DFT results

Al5PAs3Sb (Imm2), (010) surface, 8.2 Å film / DFT (PBE) / ionization potential: 4.98 eV
Sc$_2$O$_3$(11-20) surface (P-3m1, #164), 10.1 Å thick / DFT (PBE) / ionization potential: 4.70 eV
TiO2(B) (C2/m), (110) surface, 7.1 Å film / DFT (PBE) / ionization potential: 7.23 eV; vs lab value: TiO2 (P42/mnm): ionisation energy 8 eV ((110) face)
CdSn$_2$Te$_3$(10-10) surface (P-3m1, #164), 7.8 Å thick / WC / ionization potential: 4.56 eV
GeSi2 (P3m1), (11-20) surface, 3.9 Å film, hydrogen-capped / DFT (PBE) / ionization potential: 5.07 eV
sphalerite-type CdTe(110) surface, 4.7 Å thick / DFT-LDA / ionization potential: 5.64 eV; vs lab value: ionisation energy 5.78 eV ((110) face, photothreshold)
Mo2SSe3 (C2/m), sheet, 1 layer / PBE+D3(BJ) (remark: doubtful) / ionization potential: 5.59 eV
GaAl$_2$P$_2$As(11-20) surface (P3m1, #156), 3.9 Å thick / r2SCAN meta-GGA / ionization potential: 6.01 eV
BiSbSe$_2$Te (R3m, #160), 2D form, 2-layer / PBE+D3(BJ) / ionization potential: 5.28 eV
ordered LiTa$_{0.5}$Nb$_{0.5}$O$_3$(11-20) surface (R-3, #148), 10.4 Å thick / DFT (PBEsol) (remark: doubtful: the cells may differ in a second way, such as a distortion that only some of them made, so their differences needn't come from the stated change) / ionization potential: 6.85 eV
PtS2 (P-3m1), sheet, 3 layers / DFT-LDA / ionization potential: 5.33 eV
WO$_2$ (P6$_3$/mmc, #194), 2D form, 3-layer / PBE0@PBE / ionization potential: 6.86 eV
beta-Si3N4 (P63/m), (0001) surface, 7.3 Å film / DFT (PBE) / ionization potential: 5.76 eV
2H-WTe$_2$ (P6$_3$/mmc, #194), 2D form, 1-layer slab / r2SCAN+rVV10 / ionization potential: 4.90 eV
WS$_2$, neutral W on the S site (W$_\text{S}$) in a sheet, 36-atom simulation cell / DFT (PBE) (remark: doubtful) / ionization potential: 4.70 eV
AgAlSSe(010) surface (Cc, #9), 4.2 Å thick / HSE03 / ionization potential: 6.76 eV